DFT results

formula	space group	system	observed	theory	remark	result
hexagonal BBaF2GaO3	#190	-	BBaF2GaO3 (P63/m): volume 12.54 Å³/atom (diffraction)	PBEsol	-	mean atomic volume 12.2 A^3/atom
Ni2In-type Mn2Sn	-	+0.5% uniaxial strain along [1-100]	-	PBE	-	density of electronic states g(E) within roughly 0.2 eV on either side of the Fermi level 0.624 states/eV per atom; spin polarisation in the vicinity of the Fermi level -5.39 %; maximum local spin moment 3.030 μB; energy relative to the unstrained structure 0.127 meV atom⁻¹; applied uniaxial stress (σ > 0 for tension) 0.611 GPa
monoclinic Cd2HgMgS4	#8	-	-	HSE06@PBE	-	calculated band-gap energy 2.07 eV
rhombohedral Co3PdSi4	#146	-	-	r2SCAN	-	mean atomic volume 11.4 A^3/atom
orthorhombic lead zirconate titanate 50/50	#25	+2.25% shear strain between [100] and [001]	-	LDA	-	energy relative to the unstrained structure -0.641 meV atom⁻¹; shear stress τ 0.255 GPa
trigonal BaO6SnSrV	#156	-	-	PBE+U	-	calculated band-gap energy 1.83 eV
monoclinic MoTaW6	#10	+2% biaxial strain in the (001) plane, other dimensions held	-	PBEsol	-	average nearest-neighbor distance ⟨dNN⟩ 2.730 Å; minimum first-shell distance around Ta 2.782 Å; longest center-to-vertex distance in the Ta coordination polyhedron 2.799 Å
Ca3Ti2SnO9	Cm	-	-	PBE	doubtful	harmonic average of the effective mass of holes over crystal directions 1.562 m₀
tetragonal Er2EuPt2	#127	-	-	PBE+U	-	a 8.042 Å; cell parameter along the c axis 3.759 Å
tetragonal RhSi3Tb	#107	+1.5% biaxial strain in the (001) plane	-	PBE	-	mean atomic volume 17.4 A^3/atom
tetragonal Al5CuIrNi3	#99	-	-	LDA	-	density of electronic states g(E) within roughly 0.2 eV on either side of the Fermi level 0.303 states/eV per atom
rhombohedral Al2O6ScTi	#146	-	-	PBEsol	-	total magnetic moment per atom 0.10 Bohr magnetons per atom
rock-salt magnesium monosulfide	#225	+2% biaxial strain in the (001) plane	unstrained MgS (Fm-3m): highest zone-centre phonon 240 cm⁻¹ (infrared spectroscopy)	PBEsol	without LO-TO splitting	highest phonon wavenumber at q = 0 (without LO–TO splitting) 272 cm-1
Ge5SiN8	Pm	-	-	PBE0@PBE	-	calculated smallest direct gap 4.449 eV
CrFeCoCu	F-43m	-	-	PBEsol	doubtful	total magnetic moment per atom 1.47 Bohr magnetons per atom
orthorhombic Fe7Pd	#65	+2% uniaxial strain along [100], other dimensions held	-	LDA	-	total magnetic moment per atom 2.20 Bohr magnetons per atom
trigonal ordered InSe0.625S0.375	#156	-	-	MACE-MPA-0+D3(BJ) (machine-learned potential)	-	enthalpy of formation -0.53 eV atom⁻¹
hexagonal CrPTi	#189	at 5 GPa	CrPTi (P-62m) at ambient pressure: volume 12.96 Å³/atom (diffraction)	PBEsol	-	mean atomic volume 12.1 A^3/atom
trigonal CaMn2P2	#164	spins ferromagnetic	-	PBEsol	-	mean atomic volume 16.1 A^3/atom
titanium(IV) oxide(B)	#12	+1.5% biaxial strain in the (100) plane	-	PBEsol	-	energy relative to the unstrained structure 4.537 meV atom⁻¹; average in-plane stress (tensile positive) 4.197 GPa
orthorhombic KRbS3	#36	-	-	PBEsol	-	a 7.365 Å; length of lattice vector b 10.01 Å; cell parameter along the c axis 7.477 Å; density 2.661 g/cm³; average nearest-neighbor distance ⟨dNN⟩ 2.531 Å; minimum first-shell distance around K 3.106 Å
hexagonal N2WZr	#187	-	-	r2SCAN	-	mean atomic volume 11.1 A^3/atom
trigonal AuIn2NiPd2	#156	-	-	BLYP	-	calculated band-gap energy 0.00 eV
trigonal ordered HfS0.5Se1.5	#156	-	-	PBE+D3(BJ)	doubtful: the gap is so narrow that the bands may be inverted	harmonic average of the effective mass of holes over crystal directions 0.249 m₀
tetragonal AsMn2Na2Sb	#99	-	-	LAK	-	total magnetic moment per atom 0.00 Bohr magnetons per atom
rhombohedral Mg6SSe5	#146	-	-	PBEsol	-	Debye temperature from elastic constants 249.8 K
monoclinic ordered In0.5Ga0.5N	#8	-	-	PET-MAD-S 1.6 (machine-learned potential)	-	enthalpy of formation -0.38 eV atom⁻¹
orthorhombic AlB4GaMn4	#65	+2% biaxial strain in the (010) plane	-	PBEsol	-	a 2.939 Å; length of lattice vector b 10.87 Å; cell parameter along the c axis 5.731 Å; density 6.525 g/cm³; average nearest-neighbor distance ⟨dNN⟩ 2.004 Å; minimum first-shell distance around Mn 2.144 Å
trigonal GaIn5P6	#157	-	-	PBE	-	mean atomic volume 25.4 A^3/atom
rhombohedral CGeSn2	#160	+0.75% biaxial strain in the (0001) plane	-	LDA	-	a 3.900 Å; cell parameter along the c axis 19.62 Å; density 6.209 g/cm³; average nearest-neighbor distance ⟨dNN⟩ 2.305 Å; minimum first-shell distance around Ge 2.523 Å; longest center-to-vertex distance in the Ge coordination polyhedron 2.613 Å
rhombohedral HgSeTeZn	#160	+2% uniaxial strain along [11-20]	-	PBE	-	a 4.395 Å; cell parameter along the c axis 21.36 Å; density 6.498 g/cm³; average nearest-neighbor distance ⟨dNN⟩ 2.587 Å; minimum first-shell distance around Te 2.684 Å; longest center-to-vertex distance in the Te coordination polyhedron 2.847 Å
orthorhombic NbO4Ti	#65	+1.12% shear strain between [010] and [001]	-	PET-MAD-S 1.6 (machine-learned potential)	-	energy relative to the unstrained structure 0.434 meV atom⁻¹; shear stress τ 1.164 GPa